Computed values

Within AM05, AuVS2 (R-3m) (at 10 GPa) is found to have a density of states N(E) averaged over approximately E_F ± 0.2 eV of 0.427 states/eV per atom and a mean Fermi velocity ⟨v_F⟩ of 3.859 10⁵ m/s.

Within r²SCAN-L, monoclinic barium molybdenum silver oxide Ba2MoAgO6 (C2/m, no. 12) is found to have a density of states N(E) averaged over approximately E_F ± 0.2 eV of 0.340 states/eV per atom.

trigonal TaTi2Se4Te2 (P3m1, no. 156) ((0001) biaxial strain, ε_∥ = +2%, ε_⊥ = 0) was studied in r²SCAN+D3(BJ) (remark: doubtful: the average over energy may be far from the value at the Fermi level itself, and can even change the other way), where its density of states N(E) averaged over approximately E_F ± 0.2 eV equals 0.742 states/eV per atom.

Within OFR2, Y2TiIrSi2 (P-4m2) (on the lattice of Y2TiCoSi2) is found to have a density of states N(E) averaged over approximately E_F ± 0.2 eV of 1.067 states/eV per atom.

rhombohedral C2GeSi (R3m, no. 160) was studied in GFN1-xTB (tight binding), where its density of states N(E) averaged over approximately E_F ± 0.2 eV equals 0.297 states/eV per atom.

orthorhombic intermetallic TaMo2 (Cmmm, no. 65) (at the lattice parameters of TaNb2) was studied in r2SCAN meta-GGA, where its density of states N(E) averaged over approximately E_F ± 0.2 eV equals 0.522 states/eV per atom.

SbPS (P4/nmm) was studied in rev-vdW-DF2, where its density of states N(E) averaged over approximately E_F ± 0.2 eV equals 0.267 states/eV per atom.

Within WC, L10 VRh is found to have a density of states N(E) averaged over approximately E_F ± 0.2 eV of 1.084 states/eV per atom and a mean Fermi velocity ⟨v_F⟩ of 4.414 10⁵ m/s.

Within MS0, rhombohedral magnesium technetium fluoride MgTcF6 (R-3, no. 148) (remark: doubtful: the average over energy may be far from the value at the Fermi level itself, and can even change the other way) is found to have a density of states N(E) averaged over approximately E_F ± 0.2 eV of 1.344 states/eV per atom.

tetragonal intermetallic Ni5PdIn2 (I4/mmm, no. 139) was studied in HSE06 hybrid DFT, where its density of states N(E) averaged over approximately E_F ± 0.2 eV equals 0.351 states/eV per atom, its spin polarization around the Fermi energy equals -17.60 % and its maximum site-projected spin moment equals 0.683 μB.

monoclinic In6Te2S (C2/m, no. 12) was studied in mBEEF, where its density of states N(E) averaged over approximately E_F ± 0.2 eV equals 0.300 states/eV per atom.

rhombohedral intermetallic Fe6Co (R-3m, no. 166) (external pressure of 1.5 GPa) was studied in HSEsol, where its density of states N(E) averaged over approximately E_F ± 0.2 eV equals 0.435 states/eV per atom, its spin polarization around the Fermi energy equals -57.12 % and its maximum site-projected spin moment equals 2.994 μB.

Within TM, tetragonal intermetallic LiTaPt2 (P4/mmm, no. 123) is found to have a density of states N(E) averaged over approximately E_F ± 0.2 eV of 0.531 states/eV per atom.

monoclinic intermetallic LaNiAl (C2/m, no. 12) (under +3.38% shear between [010] and [100]) was studied in DFT (PBEsol), where its density of states N(E) averaged over approximately E_F ± 0.2 eV equals 0.494 states/eV per atom, its strain-induced change in total energy equals 3.973 meV atom⁻¹ and its σ_shear equals 1.873 GPa.

rocksalt YSe (Fm-3m, no. 225) was studied in r2SCAN meta-GGA, where its density of states N(E) averaged over approximately E_F ± 0.2 eV equals 0.492 states/eV per atom and its mean Fermi velocity ⟨v_F⟩ equals 8.553 10⁵ m/s.

Within r2SCAN meta-GGA, Cu3Au-type NbIr3 is found to have a density of states N(E) averaged over approximately E_F ± 0.2 eV of 0.346 states/eV per atom, a mean Fermi velocity ⟨v_F⟩ of 6.575 10⁵ m/s, a Hill-averaged shear modulus G_H of 218.9 GPa, a Hill-averaged Young's modulus of 540.2 GPa, an elastic stiffness c11 of 559.5 GPa and an elastic stiffness c12 of 228.0 GPa.

orthorhombic RuOCl2 (Immm, no. 71) (external pressure of 6 GPa) was studied in optB88-vdW, where its density of states N(E) averaged over approximately E_F ± 0.2 eV equals 0.258 states/eV per atom and its mean Fermi velocity ⟨v_F⟩ equals 6.873 10⁵ m/s.

TaSn2S2Se4 (C2/m) was studied in DFT-LDA, where its density of states N(E) averaged over approximately E_F ± 0.2 eV equals 0.223 states/eV per atom.

Within r²SCAN+rVV10, Cd2SnSSe2 (P-3m1) is found to have a density of states N(E) averaged over approximately E_F ± 0.2 eV of 0.077 states/eV per atom.

Within optB88-vdW, tetragonal intermetallic IrCu4Ag4 (I4/mmm, no. 139) is found to have a density of states N(E) averaged over approximately E_F ± 0.2 eV of 0.395 states/eV per atom.

Within DFT (PBEsol), monoclinic Sn4Zr4CN (C2/m, no. 12) is found to have a density of states N(E) averaged over approximately E_F ± 0.2 eV of 0.816 states/eV per atom.

Within DFT-LDA, PtCu3 (Pmm2) is found to have a density of states N(E) averaged over approximately E_F ± 0.2 eV of 0.354 states/eV per atom.

Within v2-sregTM, hexagonal cadmium molybdenum nitride CdMoN2 (P6_3mc, no. 186) is found to have a density of states N(E) averaged over approximately E_F ± 0.2 eV of 0.151 states/eV per atom.

C15 ZrFe2 (at the lattice parameters of NpFe2) was studied in DFT (PBEsol), where its density of states N(E) averaged over approximately E_F ± 0.2 eV equals 1.137 states/eV per atom, its spin polarization around the Fermi energy equals -18.40 % and its maximum site-projected spin moment equals 1.529 μB. In experiments on ZrFe2 (Fd-3m), the ordered moment is 2.11 μB (for Fe, leaving out a diffuse negative magnetisation, at 4.2 K, by polarised neutron diffraction, on a single crystal).

Within SCAN, FeCo2Pb (Fm-3m) (on the lattice of FeCo2Ga) is found to have a density of states N(E) averaged over approximately E_F ± 0.2 eV of 0.614 states/eV per atom, a mean Fermi velocity ⟨v_F⟩ of 3.324 10⁵ m/s, a spin polarization around the Fermi energy of -56.48 % and a maximum site-projected spin moment of 3.028 μB.

Within DFT (PBEsol), tetragonal vanadium tantalum cobalt silicide VTaCoSi2 (I-4m2, no. 119) (at the lattice parameters of ZrTaCoSi2) is found to have a density of states N(E) averaged over approximately E_F ± 0.2 eV of 0.910 states/eV per atom, a spin polarization around the Fermi energy of 44.63 % and a maximum site-projected spin moment of 1.911 μB.

tetragonal intermetallic Ag5Sn4 (I4/mmm, no. 139) was studied in r2SCAN meta-GGA, where its density of states N(E) averaged over approximately E_F ± 0.2 eV equals 0.325 states/eV per atom.

theta-TaN (P-6m2, no. 187) (-2.4% (10-10) biaxial strain) was studied in HSE06 hybrid DFT, where its density of states N(E) averaged over approximately E_F ± 0.2 eV equals 0.013 states/eV per atom, its strain-induced change in total energy equals 35.41 meV atom⁻¹ and its half-trace of the in-plane stress tensor (compression negative) equals -23.15 GPa.

Within DFT-LDA, rhombohedral intermetallic AuAg6 (R-3m, no. 166) (external pressure of 2.5 GPa) is found to have a density of states N(E) averaged over approximately E_F ± 0.2 eV of 0.274 states/eV per atom.

rhombohedral vanadium manganese selenide VMn3Se6 (R-3, no. 148) (+1.6% (0001) biaxial strain) was studied in DFT (PBEsol), where its density of states N(E) averaged over approximately E_F ± 0.2 eV equals 0.734 states/eV per atom, its spin polarization around the Fermi energy equals -3.07 %, its maximum site-projected spin moment equals 3.061 μB, its strain-induced change in total energy equals 2.501 meV atom⁻¹ and its half-trace of the in-plane stress tensor (compression negative) equals 1.464 GPa.

cubic intermetallic UAl3 (Pm-3m, no. 221) (+2.25% [001] uniaxial strain) was studied in DFT (PBEsol) (remark: not the ground state), where its density of states N(E) averaged over approximately E_F ± 0.2 eV equals 1.446 states/eV per atom, its spin polarization around the Fermi energy equals 49.90 %, its maximum site-projected spin moment equals 1.768 μB, its strain-induced change in total energy equals 4.327 meV atom⁻¹ and its σ_uniaxial (tensile > 0) equals 3.196 GPa.

Hf5Fe4Cu (P4/mmm) was studied in HSE06 hybrid DFT, where its density of states N(E) averaged over approximately E_F ± 0.2 eV equals 0.266 states/eV per atom.